Simulation summary

1. TiPt3 [Pmmn, orthorhombic], at the lattice parameters of TiNi3: GGA-PBEsol (remark: doubtful: two programs disagree under PBEsol) index of refraction at 589 nm 4.152, index of refraction at 193 nm 1.419, optical extinction coefficient at a wavelength of 193 nm 2.585
2. La5Nb2O12 [C2/m], +0.75% uniaxial strain along [100]: PBEsol+DMFT largest persistent d-electron local moment in the paramagnet 0.208 μB, largest instantaneous d-electron local moment 1.413 μB, quasi-particle mass in units of the bare band mass 1.346
3. VNb2CN2 [P-3m1, trigonal], at the lattice parameters of TaNb2CN2: r²SCAN average nearest-neighbour interatomic distance 2.192 Å, V-site bond length averaged over the 6 nearest neighbours 2.188 Å
4. CoPt3 [P4/nmm], on the lattice of CoMn3: BEEF-vdW net magnetization 0.30 μB per atom; vs observed: unstrained Co0.25Pt0.75 (Pm-3m): saturation moment per atom = 0.7 μB
5. CdHfO3 [R-3]: GGA-PBEsol calculated energy band gap 2.97 eV
6. perovskite-type SmRh3B: r²SCAN average volume per atom 15.1 Å3/atom; vs observed: volume = 14.76 Å³/atom (diffraction)
7. LaMnTiSi2 [I-4m2, tetragonal]: r²SCAN (remark: doubtful) bulk modulus B_0 92 GPa
8. B3P2As [P3m1, trigonal]: HSE12 electron effective mass m* 0.29 m₀